Calculated properties

1. Ag$_{2}$P$_{2}$S$_{3}$Te$_{3}$ [No. 8]: r²SCAN calculated smallest direct gap 0.441 eV
2. Pd$_{3}$Ni$_{5}$ [No. 139]: MACE-MPA-0 (machine-learned potential) lowest optical phonon at the zone centre (negative if imaginary) 71.51 cm⁻¹
3. Al$_{3}$As$_{2}$Sb [No. 44], +0.8% strain applied along the [100] axis: GGA-PBEsol energy relative to the unstrained cell 0.445 meV/atom, uniaxial stress, positive in tension 0.738 GPa
4. AlScYN$_{3}$ [No. 44], (010)-plane biaxial strain: -1%: PET-OMat-S (machine-learned potential) volume 11.6 Å³/atom
5. AgLaOTe [No. 156]: GGA-PBEsol lattice constant a 4.224 Å, lattice constant c 6.503 Å, density 6.452 g/cm³, mean distance to the nearest neighbour 2.427 Å
6. MoNbSe$_{2}$S$_{2}$ [No. 187]: GFN1-xTB (tight binding) density of states at the Fermi level 0.860 states/eV per atom, shear modulus (Hill average) 15.44 GPa, Young's modulus (Hill average) 41.85 GPa, elastic constant C11 99.08 GPa, elastic constant C12 39.08 GPa, elastic constant C13 14.09 GPa
7. A15-type V$_{3}$Ge: GGA-PBE lattice constant a 4.764 Å, density 6.923 g/cm³, mean distance to the nearest neighbour 2.453 Å; vs experimental value: a = 4.77 Å (powder)
8. MoWSe$_{2}$Te$_{2}$, 2D form: GGA-PBEsol (remark: doubtful: it includes the strain energy of another functional's geometry) energy of formation -0.39 eV/atom